Simulation summary

GGA-PBEsol run on K2CaC2O6 [#166], (10-10) in-plane biaxial strain of -1% finished: static dielectric constant = 7.0
GGA-PBE run on CaF2 (calcium fluoride) [#26], [100]–[010] shear strain: +3.38% finished: energy relative to the unstrained cell = 0.766 meV/atom, shear stress = 0.460 GPa
GGA-PBEsol run on SrCaCd4P4 (strontium calcium cadmium phosphide) [#12] finished: hole mass (harmonic mean over directions) = 0.165 m_e, shear modulus (Hill average) = 37.27 GPa, Young's modulus (Hill average) = 93.11 GPa, Poisson's ratio (Hill average) = 0.249, longitudinal speed of sound in a polycrystal = 4.632 km/s
r2SCAN+rVV10 run on Ba3SnNb2O9 (barium tin niobium oxide) [#123] finished: calculated band gap = 0.00 eV
PBE0@PBE run on AuHO2, two-dimensional structure finished: calculated smallest direct gap = 4.278 eV
GGA-PBEsol run on TaVO4 (tantalum vanadium oxide) [#65], lattice parameters set to TaNbO4 values finished: mean distance to the nearest neighbour = 2.002 Å, mean distance from the V site to its 6 nearest neighbours = 2.038 Å
PBE+D3(BJ) run on MgZnO2 (magnesium zinc oxide) [#156] finished: volume = 12.0 Å³ per atom
GGA-PBEsol run on rock-salt NbC [Fm-3m] finished: calculated band gap = 0.00 eV; vs experiment: band gap 0 eV (a metal, no gap)